DFT results

According to r2SCAN+rVV10, W3SeS in Cmcm has an atomic volume of 17 Å3/atom.

According to HSE06, a neutral Au vacancy in strontium gold germanide Sr<sub>2</sub>AuGe<sub>3</sub> in Fmmm, orthorhombic (24-atom simulation cell, with respect to the elemental phases) (remark: doubtful: it includes the strain energy of another functional's geometry) has an E<sub>f</sub> of 1.4 eV.

At the HSE06 level, P incorporated on the S sublattice (5-fold site) in SnGe<sub>3</sub>S<sub>2</sub>Te<sub>2</sub> in Pm, monoclinic (1/8 substitution) shows a calculated widest gap in the density of states around E<sub>F</sub> of 0.374 eV and a calculated occupied-unoccupied gap of 0.000 eV.

At the PBEsol+DMFT level, V<sub>3</sub>SiC in Cmcm, orthorhombic shows a maximum long-time d-shell magnetic moment in the paramagnetic phase of 0.142 Bohr magnetons and a largest instantaneous d-shell magnetic moment of 1.818 Bohr magnetons.

According to r²SCAN, a neutral Ru vacancy (site 2 of 3) in V-Mn-Ru compound V<sub>2</sub>Mn<sub>3</sub>Ru<sub>3</sub> in R3m, rhombohedral (32-atom supercell) (remark: doubtful) has an avg. 1NN radial relaxation around the defect (+ outward, − inward) of -0.041 Å and a greatest distance moved by any host atom of 0.318 Å.

According to r2SCAN+D3(BJ)-ATM, the (11-20) ScSH surface in P-6m2, hexagonal (3.5-Å-thick slab) has an E<sub>vac</sub> − E<sub>VBM</sub> of 6.4 eV.

According to r2SCAN-L, ThIrAl in P-62m has an average DOS within approximately ±0.2 eV of the Fermi level of 0.582 states/eV per atom.

At the LDA level, Ni2ZnSn2Pb2 in Cm shows an average DOS within approximately ±0.4 eV of the Fermi level of 0.444 states/eV per atom.

According to HSE06, the Ti-Ir-Co compound Ti<sub>6</sub>IrCo in I4/mmm, tetragonal (remark: doubtful: it includes the strain energy of another functional's geometry) has a ΔH<sub>f</sub> of -0.4 eV atom⁻¹.

According to HSE06, the (001) surface plane of Pd-Au-Sn compound PdAu<sub>2</sub>Sn<sub>2</sub> in C2/c, monoclinic (9.8-Å-thick slab) has a calculated energy gap of 0.0 eV.

At the r²SCAN level, SrMg5P4 in P-3m1 shows an atomic volume of 21 Å3/atom.

According to DD-r2SCANH, a neutral P vacancy in Na3MgHP2O8 in P-1 (45-atom cell) (remark: doubtful) has a calculated widest gap in the density of states around E<sub>F</sub> of 7.167 eV.

At the PBEsol level, the (110) chalcopyrite AgInSe<sub>2</sub> surface in I-42d, tetragonal (4.3-Å-thick slab) shows an electron affinity of 4.0 eV.

At the PBEsol level, KTi3O6 in P21/m shows an atomic volume of 12 Å3/atom.

According to PBEsol, the (010) surface plane of cesium silver selenide CsAgSe<sub>4</sub> in P2<sub>1</sub>2<sub>1</sub>2<sub>1</sub>, orthorhombic (8.9-Å-thick slab) (remark: doubtful: the cell's symmetry or starting geometry may have kept it from a lower structure) has an E<sub>surf</sub> of 0.3 J m⁻².

According to r²SCAN, the (110) surface of Sc2HfGa in P4/mmm (9.0 Å film) has a mean NN distance of 2.918 Å, a height difference between the highest and lowest nuclei in the film of 7.070 Å and a closest atom–atom distance of 2.882 Å.

According to HISS, the (110) surface plane of Rh-Ag-Zn compound RhAg<sub>3</sub>Zn<sub>4</sub> in P4/mmm, tetragonal (10.8-Å-thick slab) has an electron work function of 4.5 eV.

At the PBEsol level, the La-Au-Zn compound LaAuZn<sub>2</sub> in Cmcm, orthorhombic shows a K<sub>0</sub> of 86 GPa.

According to PBEsol, the (11-20) surface plane of Co-Ni compound CoNi<sub>3</sub> in P-6m2, hexagonal (7.4-Å-thick slab) has a net magnetic moment μ of 0.9 μB per atom.

At the PET-OMat-S (machine-learned potential) level, the (101) surface of Au2SiTe4 in I-42m (15.6 Å film) shows an E<sub>surf</sub> of 0.1 J m⁻².

At the HLE17 level, a neutral Mg-on-Ge antisite in MgAl2GeN4 in Pm (32-atom cell) shows a total magnetization of the cell of 1.999 Bohr magnetons and a maximum spin magnetic moment on a single atom of 0.735 Bohr magnetons.

At the HSE06 level, a neutral Ge antisite on the Rh site in strontium palladium rhodium germanide SrPdRhGe<sub>2</sub> in P4/nmm, tetragonal (30-atom simulation cell, with respect to the elemental phases) (remark: doubtful: it includes the strain energy of another functional's geometry) shows an E<sub>f</sub> of 2.2 eV.

At the mBEEF level, the (110) surface plane of Mg-Ti-Zn compound MgTiZn<sub>2</sub> in Fm-3m, cubic (11.1-Å-thick slab) shows an electron work function of 4.5 eV.

According to HSE06, the (11-20) surface of CoPbO6At in P312 (7.8 Å film) has an electron affinity of 6.0 eV.

At the PBEsol level, the Zr-Co-Ni compound Zr<sub>2</sub>Co<sub>2</sub>Ni in Immm, orthorhombic shows an average DOS within approximately ±0.4 eV of the Fermi level of 1.147 states/eV per atom.

When BaSF (C2/m) is measured, the band gap is 2.7 eV (optical reflectance). At the HSE12s level, BaSF in C2/m, monoclinic shows a calculated minimum direct band gap of 3.724 eV.

According to PBEsol, the C_N defect in Mn3AuN in Pm-3m (1 of 8 replaced) (remark: not the ground state) has an average DOS within approximately ±0.4 eV of the Fermi level of 0.734 states/eV per atom, a spin polarisation in the vicinity of the Fermi level of -8.26 %, a total magnetization of the cell of 75.77 Bohr magnetons and a maximum spin magnetic moment on a single atom of 2.915 Bohr magnetons.

At the PBEsol+SOC level, a neutral Ge vacancy (site 3 of 4) in SnGe<sub>5</sub>Si<sub>2</sub> in Amm2, orthorhombic (32-atom simulation cell, with respect to the elemental phases) (remark: doubtful: it includes the strain energy of another functional's geometry) shows an E<sub>f</sub> of 1.2 eV.

When ScCo (Pm-3m) is measured, a = 3.143 Å (CsCl type). At the r²SCAN level, the Sc-Co compound ScCo in Pm-3m, cubic shows a lattice parameter a of 3.139 Å, a density of 5.580 g cm⁻³, a mean NN distance of 2.718 Å and a closest atom–atom distance of 2.718 Å.

At the LDA level, Bi incorporated on the Te sublattice (next to 2 Cd and 2 Zn) in cadmium zinc telluride CdZn<sub>3</sub>Te<sub>4</sub> in P-4m2, tetragonal (1/16 substitution) (remark: doubtful: it includes the strain energy of another functional's geometry) shows a substitution energy of 1.6 eV.

According to r²SCAN, the (001) surface plane of scandium manganese germanide ScMnGe in P4/nmm, tetragonal (13.4-Å-thick slab) has an electron work function of 3.1 eV.

According to OFR2, B incorporated on the Si sublattice in Cu<sub>2</sub>ZnSiS<sub>2</sub>Se<sub>2</sub> in Fmm2, orthorhombic (1/4 substitution) (remark: doubtful: it includes the strain energy of another functional's geometry) has a substitution energy of 0.9 eV.